Fe$_{4}$Cd$_{3}$Ge [No. 123], in the Fe$_{4}$Al$_{3}$Ge lattice by hybrid DFT (HSE06) -> magnetization M 1.2 μ_B/atom
Mn$_{3}$B$_{4}$ [No. 71], (100) biaxial strain, ε = -0.8% by DFT (r2SCAN) -> magnetization M 0.9 μ_B/atom
MnFePtNi$_{5}$ [No. 38], under uniaxial strain of +3% in the [100] direction, other dimensions fixed by DFT (r2SCAN) -> magnetization M 1.4 μ_B/atom
RuCo$_{6}$Ag$_{3}$ [No. 156], +3.6% uniaxial strain parallel to [1-100] by TM -> magnetization M 1.0 μ_B/atom
Ba4MgCr5O15 [P2/m] by DFT (r2SCAN) -> magnetization M 0.4 μ_B/atom
Sc$_{2}$Ni$_{3}$MnGe$_{4}$ [No. 115] by DFT (r2SCAN) (remark: doubtful) -> magnetization M 0.4 μ_B/atom
MgIrRuMnC [No. 47] by DFT-PBEsol (remark: not the ground state) -> magnetization M 0.5 μ_B/atom
FeGa$_{4}$ [No. 123] by DFT (LDA) -> magnetization M 0.2 μ_B/atom
MnCo$_{4}$Pd$_{4}$ [No. 139] by WC -> magnetization M 1.3 μ_B/atom
GdSc$_{2}$ZnN [No. 123] by HISS -> magnetization M 1.4 μ_B/atom
V$_{2}$CoNiSi$_{2}$ [No. 115], (001) biaxial strain, ε = -0.5% by optB88-vdW (remark: doubtful) -> magnetization M 0.1 μ_B/atom
Co$_{5}$CuIn$_{6}$ [No. 65] by DFT-PBEsol -> magnetization M 0.2 μ_B/atom
Co$_{3}$IrNi$_{4}$ [No. 123] by DFT (r2SCAN) -> magnetization M 1.1 μ_B/atom
LaTiAl$_{2}$O$_{6}$ [No. 164] by DFT-PBEsol -> magnetization M 0.1 μ_B/atom
Co$_{5}$Pd$_{4}$ [No. 139] by rSCAN -> magnetization M 1.2 μ_B/atom
Pt5NiAs [P4/mmm] by DFT (r2SCAN) -> magnetization M 0.0 μ_B/atom
Mn$_{2}$AgSnSe$_{4}$ [No. 121] by DFT (r2SCAN) (remark: doubtful) -> magnetization M 0.0 μ_B/atom
MnCo$_{5}$Al$_{4}$ [No. 123], pressure: 5 GPa by DFT (r2SCAN) -> magnetization M 0.5 μ_B/atom
Fe$_{2}$Rh$_{5}$Pt [No. 139], (001) biaxial strain, ε = -1.5% by DFT (r2SCAN) -> magnetization M 1.0 μ_B/atom
KRbNaHoF6 [P42/mmc] by B3LYP -> magnetization M 0.4 μ_B/atom
MoAu8 [I4/mmm] by MS0 -> magnetization M 0.3 μ_B/atom
CoAl$_{4}$Ni$_{2}$Cu [No. 99] by DFT (r2SCAN) -> magnetization M 0.1 μ_B/atom
Sr$_{2}$ScFe$_{3}$O$_{9}$ [No. 164] by hybrid DFT (HSE06) -> magnetization M 0.9 μ_B/atom
LaRh$_{2}$O$_{6}$ [No. 162], (10-10) biaxial strain, ε = +2.4% by DFT (r2SCAN) -> magnetization M 0.3 μ_B/atom
Ni$_{2}$Co$_{3}$Cu$_{3}$Al$_{2}$ [No. 6] by DFT-PBEsol -> magnetization M 0.5 μ_B/atom
Zn$_{5}$CuSiO$_{8}$ [No. 71] by DFT-PBEsol (remark: doubtful: two programs disagree under PBEsol) -> magnetization M 0.1 μ_B/atom
L12 CrPt3 [Pm-3m], -1.5% biaxial strain in the (110) plane by DFT (r2SCAN) -> magnetization M 0.7 μ_B/atom; vs measured: CrPt3 (Pm-3m): net moment = 0.63 μB/atom (from the magnetisation, on an annealed alloy)
CsMnSb [P4/nmm] by LDA (VWN) -> magnetization M 0.0 μ_B/atom
Ta$_{2}$VFe$_{3}$ [No. 166], (0001) biaxial strain, ε = +1.5% by DFT-PBEsol -> magnetization M 0.3 μ_B/atom
Rb$_{3}$CrO$_{8}$ [No. 121], in the K$_{3}$CrO$_{8}$ lattice by hybrid DFT (HSE06) -> magnetization M 0.1 μ_B/atom
URhAl [No. 189] by DFT (r2SCAN) -> magnetization M 0.7 μ_B/atom; vs measured: saturation moment per atom = 0.35 μB (single crystal, 2 K, SQUID magnetometry)
CrAsS$_{2}$ [No. 12] by DFT (r2SCAN) -> magnetization M 0.0 μ_B/atom